Simulation summary

FeGaAl [Pmmm] by HSE06 => calculated energy band gap 0.00 eV
Y5RhAg4 [P4/mmm] by r²SCAN => Im ε_inter at ħω = 0.5 eV 72, Im ε_inter at ħω = 0.75 eV 38, Im ε_inter at ħω = 1 eV 19, Im ε_inter at ħω = 1.25 eV 9.2, Im ε_inter at ħω = 1.5 eV 6.7, Im ε_inter at ħω = 2 eV 6.3
TbFe6Ge6 [Cmcm] by r²SCAN => ρλ figure of merit along the worst transport axis 39.9 ×10⁻¹⁶ Ω m²
C11H12ClFN2O2 [P-1] by r2SCAN+rVV10 => shortest H–N distance 1.01 Å, shortest C–H distance 1.08 Å, shortest C–O distance 1.22 Å, shortest C–F distance 1.35 Å, shortest C–N distance 1.35 Å, closest C–C contact distance 1.38 Å
Nb2Pd9Sb [P4/mmm] by r²SCAN => DOS at EF with SOC 0.46 per eV per atom
SrPd4Ge12 [Im-3] by r²SCAN => optical reflectivity R at 450 nm 63 %, optical reflectivity R at 550 nm 59 %, optical reflectivity R at 633 nm 57 %, optical reflectivity R at 650 nm 57 %
NH4Ti(C2O4)2·2H2O [P6422] by r2SCAN+U+rVV10 => volume 10.3 Å³/atom [experiment: volume 10.45 Å³/atom (130 K, diffraction)]
RbYHg2F8 [C2/m] by r²SCAN => heat of formation -2.75 eV/atom
YScHf2As4 [P2/m] by r²SCAN => n(As 4p) per atom summed over filled states 3.9, mean energy of the filled arsenic 4p states measured from the Fermi level -3.76 eV
Ca2GdO3 [P-3m1] by r²SCAN => B0 129 GPa
TaNb5Ru6 [Cmmm] by r²SCAN => volume 15.8 Å³/atom
Mg3V4(PO4)6 [P-1] by r2SCAN+U => Bader volume averaged over Mg sites 5.1 Å3, Bader volume averaged over V sites 8.1 Å3, Bader volume averaged over P sites 2.7 Å3, Bader volume averaged over O sites 14.2 Å3
La8Ge5As [I-4] by r²SCAN => shear modulus μ 28.4 GPa, E-modulus 72.5 GPa, negative ratio of transverse to axial strain 0.28, volumetric mass density 6.26 g/cm3, inverse volume compressibility 54.0 GPa, universal anisotropic index 0.09
La5NiZn2 [Pbam] by r²SCAN => hyperbolic bandwidth 0.00 eV, average interband dielectric loss factor ε″ over the 800–2500 nm band 45
BaRhPd2In4 [R-3m] by r²SCAN => volume 23.2 Å³/atom
Pd12CuSn3 [P4/mmm] by r²SCAN => DOS at EF with SOC 0.75 per eV per atom